Calculations on a freestanding sheet of CdGeCl₆ (same cell size and shape as CdSiCl₆) with HSE06+D3(BJ) yield an ionization energy of 8.73 eV. With GGA-PBE, we obtain for monoclinic Ni₇PtSi₈ [Cm] (7.5 GPa) a volume per atom of 12.1 Å3/atom. Calculations on cubic scandium nitride with PW91 yield a volume per atom of 11.4 Å3/atom. Measurements on it find a volume of 11.39 Å³/atom (diffraction). Calculations on hexagonal copper(II) sulfide with r²SCAN+D3(BJ) yield a length of lattice vector a of 3.749 Å, a c-axis length of 16.20 Å, a D_calc of 4.830 g cm⁻³, an average nearest-neighbor distance of 2.174 Å and a d_min(Cu–any atom) of 2.164 Å. In the lab, CuS (P63/mmc) shows a = 3.792, c = 16.34 Å (covellite, 298 K, X-ray diffraction) and a density of 4.64 g/cm³ (covellite, 294.35 K, natural mineral).